DFT results

| Compound | Symmetry | expt. | Functional | Result |
|---|---|---|---|---|
| ZrZn4 | Fm-3m | - | r2SCAN meta-GGA | average atomic basin volume of zirconium from Bader analysis 15.3 Å^3; average atomic basin volume of zinc from Bader analysis 15.6 Å^3 |
| Rb$_{3}$U$_{3}$GeSe$_{8}$ | R-3m | - | r2SCAN+rVV10 | local magnetic moment on U 2.24 Bohr magnetons |
| PtCuAu | I4mm | - | r2SCAN meta-GGA | first-neighbor distance r(Pt–Cu) 2.61 Å; first-neighbor distance r(Cu–Au) 2.68 Å |
| Li15Si4 | I-43d | volume = 16.06 Å³/atom (298 K, diffraction) | r2SCAN meta-GGA | atomic volume 16 A^3/atom |